Computed values

| Formula | Space group | System | Theory | Result | measured |
|---|---|---|---|---|---|
| B2 IrAl | Pm-3m | - | DFT-PBEsol | arithmetic mean of the Voigt and Reuss shear moduli 115.3 GPa; Hill-averaged Young's modulus 299.4 GPa; second-order elastic constant C$_{11}$ 362.8 GPa; second-order elastic constant C$_{12}$ 189.9 GPa; second-order elastic constant C$_{44}$ 139.8 GPa; Hill-averaged Poisson ratio 0.298 | - |
| NaLi$_7$Se$_4$ | P-43m, No. 215 | - | PET-OMAD-S (machine-learned potential) | arithmetic mean of the Voigt and Reuss shear moduli 21.25 GPa; Hill-averaged Young's modulus 52.29 GPa; max. Γ phonon freq. (computed cell) 421.4 cm^-1; enthalpy of mixing ΔH$_{mix}$ from the Fm-3m end members Li$_2$Se and Na$_2$Se 24.59 meV per atom; Hill-averaged Poisson ratio 0.230; polycrystalline longitudinal elastic wave velocity v$_l$ 4.599 km s⁻¹ | - |
| Y$_3$TiN$_4$ | Pm-3m, No. 221 | - | DFT-PBE | arithmetic mean of the Voigt and Reuss shear moduli 133.1 GPa; Hill-averaged Young's modulus 318.9 GPa; max. Γ phonon freq. (computed cell) 493.1 cm^-1; Hill-averaged Poisson ratio 0.198; polycrystalline longitudinal elastic wave velocity v$_l$ 7.869 km s⁻¹; shear sound speed (polycrystalline) 4.828 km s⁻¹ | - |
| HfCo2Si2 | I4/mmm | - | PET-OMAD-S (machine-learned potential) | arithmetic mean of the Voigt and Reuss shear moduli 103.2 GPa; Hill-averaged Young's modulus 262.0 GPa; max. Γ phonon freq. (computed cell) 527.6 cm^-1; Hill-averaged Poisson ratio 0.269; polycrystalline longitudinal elastic wave velocity v$_l$ 6.015 km s⁻¹; shear sound speed (polycrystalline) 3.383 km s⁻¹ | - |
| cubic perovskite BaSnO$_3$ | - | - | DFT-PBE | arithmetic mean of the Voigt and Reuss shear moduli 90.22 GPa; Hill-averaged Young's modulus 222.1 GPa; second-order elastic constant C$_{11}$ 258.5 GPa; second-order elastic constant C$_{12}$ 77.34 GPa; second-order elastic constant C$_{44}$ 89.99 GPa | shear modulus 99.9 GPa (cubic, ceramic, 298 K, about 95% dense), Young's modulus 244 GPa (cubic, ceramic) |
| metacinnabar (HgS) | - | - | PET-OMAD-S (machine-learned potential) | arithmetic mean of the Voigt and Reuss shear moduli 13.85 GPa; Hill-averaged Young's modulus 38.50 GPa; second-order elastic constant C$_{11}$ 67.40 GPa; second-order elastic constant C$_{12}$ 53.93 GPa; second-order elastic constant C$_{44}$ 22.34 GPa; Hill-averaged Poisson ratio 0.390 | C11 81.3 GPa (β, 300 K), C12 62.2 GPa (cubic), C44 26.4 GPa (cubic) |
| NaZnF3 | Pm-3m | - | DFT-PBEsol | arithmetic mean of the Voigt and Reuss shear moduli 31.28 GPa; Hill-averaged Young's modulus 83.24 GPa; second-order elastic constant C$_{11}$ 145.1 GPa; second-order elastic constant C$_{12}$ 50.17 GPa; second-order elastic constant C$_{44}$ 23.52 GPa | - |
| NaYS2 | R-3m | - | WC | arithmetic mean of the Voigt and Reuss shear moduli 31.96 GPa; Hill-averaged Young's modulus 78.46 GPa; second-order elastic constant C$_{11}$ 112.3 GPa; second-order elastic constant C$_{12}$ 28.56 GPa; second-order elastic constant C$_{13}$ 23.93 GPa | - |
| villiaumite (NaF) | - | - | DFT-PBE | arithmetic mean of the Voigt and Reuss shear moduli 30.16 GPa; Hill-averaged Young's modulus 74.25 GPa; second-order elastic constant C$_{11}$ 93.93 GPa; second-order elastic constant C$_{12}$ 22.09 GPa; second-order elastic constant C$_{44}$ 26.83 GPa; max. Γ phonon freq. (computed cell) 277.0 cm^-1 | shear modulus 31 GPa (polycrystal, 298 K), Young's modulus 79.01 GPa (single crystal), C11 97 GPa (NaCl type, single crystal, 300 K), C12 24.4 GPa (single crystal, 298 K), C44 28.1 GPa (rocksalt) |
| In$_4$Sb$_3$P | P-43m, No. 215 | - | PET-OMAD-S (machine-learned potential) | arithmetic mean of the Voigt and Reuss shear moduli 19.66 GPa; Hill-averaged Young's modulus 51.79 GPa; max. Γ phonon freq. (computed cell) 277.2 cm^-1; enthalpy of mixing ΔH$_{mix}$ from the F-43m end members InP and InSb 28.14 meV per atom; Hill-averaged Poisson ratio 0.317; empirical Vickers hardness estimate 2.968 GPa | - |
| YTaO$_4$ | I4$_1$/amd, No. 141 | - | PET-OMAD-S (machine-learned potential) | arithmetic mean of the Voigt and Reuss shear moduli 41.57 GPa; Hill-averaged Young's modulus 113.0 GPa; second-order elastic constant C$_{11}$ 243.1 GPa; second-order elastic constant C$_{12}$ 64.95 GPa; second-order elastic constant C$_{13}$ 85.55 GPa; second-order elastic constant C$_{33}$ 252.2 GPa | YTaO4 (P2/c): Young's modulus 182 GPa (film, nanoindentation) |
| BaPb2P2 | P-3m1 | - | PET-OMat-S+D3(BJ) (machine-learned potential) | arithmetic mean of the Voigt and Reuss shear moduli 9.63 GPa; Hill-averaged Young's modulus 26.65 GPa; second-order elastic constant C$_{11}$ 56.43 GPa; second-order elastic constant C$_{12}$ 52.01 GPa; second-order elastic constant C$_{13}$ 22.24 GPa; second-order elastic constant C$_{33}$ 48.55 GPa | - |
| ScAlN$_2$ | P-4m2, No. 115 | - | DFT-PBEsol | arithmetic mean of the Voigt and Reuss shear moduli 58.17 GPa; Hill-averaged Young's modulus 156.6 GPa; second-order elastic constant C$_{11}$ 295.4 GPa; second-order elastic constant C$_{12}$ 66.00 GPa; second-order elastic constant C$_{13}$ 144.0 GPa | - |
| alpha-CsCl | Pm-3m | - | DFT (LDA) | arithmetic mean of the Voigt and Reuss shear moduli 14.30 GPa; Hill-averaged Young's modulus 36.04 GPa; second-order elastic constant C$_{11}$ 44.64 GPa; second-order elastic constant C$_{12}$ 15.23 GPa; second-order elastic constant C$_{44}$ 14.03 GPa | shear modulus 10.03 GPa (CsCl type, 298 K, Hill average from single-crystal constants, ultrasonic pulse), Young's modulus 25 GPa, C11 36.64 GPa (single crystal, 298 K), C12 9.2 GPa (single crystal, 293 K, ultrasonic), C44 8.17 GPa (single crystal, 286 K) |
| α-GeTe | R3m | at 4 GPa | DFT-PBEsol | arithmetic mean of the Voigt and Reuss shear moduli 46.51 GPa; Hill-averaged Young's modulus 112.9 GPa; second-order elastic constant C$_{11}$ 136.2 GPa; second-order elastic constant C$_{12}$ 26.56 GPa; second-order elastic constant C$_{13}$ 44.86 GPa; second-order elastic constant C$_{33}$ 90.82 GPa | GeTe (R3m) at ambient pressure: shear modulus 23.4 GPa (ultrasonic pulse-echo time of flight), Young's modulus 50.9 GPa (resonant ultrasound spectroscopy at room temperature) |
| graphite (C) | P63/mmc | +1.2% biaxial strain in the (0001) plane | rev-vdW-DF2 | arithmetic mean of the Voigt and Reuss shear moduli 118.6 GPa; Hill-averaged Young's modulus 278.7 GPa; second-order elastic constant C$_{11}$ 975.4 GPa; second-order elastic constant C$_{12}$ 146.0 GPa; second-order elastic constant C$_{13}$ -10.90 GPa; second-order elastic constant C$_{33}$ 41.12 GPa | unstrained C (graphite, P63/mmc): shear modulus 9.7 GPa (polycrystal, 298 K, isotropic graphite, extrapolated to zero porosity), Young's modulus 979 GPa (single crystal, 298 K, whisker, along whisker axis), C11 1060 GPa (single crystal, 293 K), C12 180 GPa (300 K), C13 15 GPa (velocity of sound), C33 37 GPa |
| γ-CuI | - | - | DFT-PBEsol | arithmetic mean of the Voigt and Reuss shear moduli 16.57 GPa; Hill-averaged Young's modulus 44.71 GPa; second-order elastic constant C$_{11}$ 62.00 GPa; second-order elastic constant C$_{12}$ 42.93 GPa; second-order elastic constant C$_{44}$ 24.00 GPa; Hill-averaged Poisson ratio 0.349 | C11 45.1 GPa (sphalerite), C12 30.7 GPa (sphalerite), C44 18.2 GPa (sphalerite) |
| AlBAs$_2$ | R3m, No. 160 | (0001) plane strained biaxially by +1.6% | DFT-PBEsol | arithmetic mean of the Voigt and Reuss shear moduli 57.08 GPa; Hill-averaged Young's modulus 138.9 GPa; second-order elastic constant C$_{11}$ 149.6 GPa; second-order elastic constant C$_{12}$ 36.02 GPa; second-order elastic constant C$_{13}$ 40.47 GPa | - |
| HfZr$_2$CN$_2$ | P3m1, No. 156 | - | PET-OMAD-S (machine-learned potential) | arithmetic mean of the Voigt and Reuss shear moduli 147.9 GPa; Hill-averaged Young's modulus 366.3 GPa; second-order elastic constant C$_{11}$ 422.6 GPa; second-order elastic constant C$_{12}$ 126.6 GPa; second-order elastic constant C$_{13}$ 153.7 GPa; second-order elastic constant C$_{33}$ 387.2 GPa | - |
| CuPd$_3$ | Pm-3m, No. 221 | - | PET-OMAD-S (machine-learned potential) | arithmetic mean of the Voigt and Reuss shear moduli 48.31 GPa; Hill-averaged Young's modulus 133.0 GPa; max. Γ phonon freq. (computed cell) 237.8 cm^-1; ΔH$_{mix}$ from the Fm-3m end members Pd and Cu -52.06 meV per atom; Hill-averaged Poisson ratio 0.377; polycrystalline longitudinal elastic wave velocity v$_l$ 4.608 km s⁻¹ | - |
| MgO | - | - | DFT-PBE | arithmetic mean of the Voigt and Reuss shear moduli 118.0 GPa; Hill-averaged Young's modulus 280.5 GPa; second-order elastic constant C$_{11}$ 270.1 GPa; second-order elastic constant C$_{12}$ 90.01 GPa; second-order elastic constant C$_{44}$ 141.4 GPa | shear modulus 131 GPa, Young's modulus 300 GPa (298 K), C11 297.1 GPa (single crystal, 298 K, adiabatic), C12 95.08 GPa (NaCl type, single crystal, 298 K, adiabatic), C44 148 GPa (periclase, single crystal, 298 K) |
| Mg2Si | Fm-3m | +1% uniaxial strain along [111] | DFT-PBEsol | arithmetic mean of the Voigt and Reuss shear moduli 46.02 GPa; Hill-averaged Young's modulus 107.8 GPa; elastic strain energy 0.703 meV per atom; stress along the uniaxial loading direction (positive for tension) 1.061 GPa; Hill-averaged Poisson ratio 0.172; polycrystalline longitudinal elastic wave velocity v$_l$ 7.617 km s⁻¹ | unstrained Mg2Si (Fm-3m): shear modulus 47.6 GPa (Voigt average from measured stiffnesses), Young's modulus 110 GPa (resonant ultrasound), Poisson's ratio 0.18 |
| wurtzite ZnSe | P63mc | - | DFT-PBEsol | arithmetic mean of the Voigt and Reuss shear moduli 28.10 GPa; Hill-averaged Young's modulus 73.76 GPa; second-order elastic constant C$_{11}$ 105.7 GPa; second-order elastic constant C$_{12}$ 50.56 GPa; second-order elastic constant C$_{13}$ 38.21 GPa | ZnSe (F-43m): shear modulus 29 GPa (polycrystal, 298 K); ZnSe (cubic, F-43m): Young's modulus 67.2 GPa |
| antifluorite Li$_2$S | - | - | DFT-PBE | arithmetic mean of the Voigt and Reuss shear moduli 33.07 GPa; Hill-averaged Young's modulus 78.04 GPa; second-order elastic constant C$_{11}$ 84.17 GPa; second-order elastic constant C$_{12}$ 18.87 GPa; second-order elastic constant C$_{44}$ 33.35 GPa | - |